First-principles data

compound & space group & functional & calculated E$_{gap}$ [eV] & observed \\
\hline
PtO2 & Pa-3 & HSE06+D3 & 1.41 & PtO2 (P-3m1): band gap = 1.3 eV (film, optical) \\
ordered Na$_{0.75}$Li$_{0.25}$ReO$_{4}$ & P-43m & HSE06 & 6.27 & - \\
Mn2V4O13 & C2/m & r2SCAN+U & 0.90 & - \\
V$_{5}$F$_{18}$ & P-31m & r2SCAN+U & 1.32 & - \\
Mg$_{4}$VO$_{5}$ & R-3m & r²SCAN & 1.99 & - \\
Sr$_{2}$CaBr$_{6}$ & P2$_{1}$/c & DD-r2SCANH with spin-orbit coupling & 7.08 & - \\
Li$_{4}$Ni$_{3}$H$_{12}$ & Im-3m & r²SCAN & 0.00 & - \\
Cu2MnCl4 & Cmmm & r²SCAN & 2.04 & - \\